Measurements on Cs2SnCl6 (Fm-3m) find a volume of 30.77 Å³/atom (diffraction). DFT-PBE gives vacancy-ordered double perovskite cesium chlorostannate (Fm-3m, cubic) a cell volume per atom of 34.6 A^3/atom.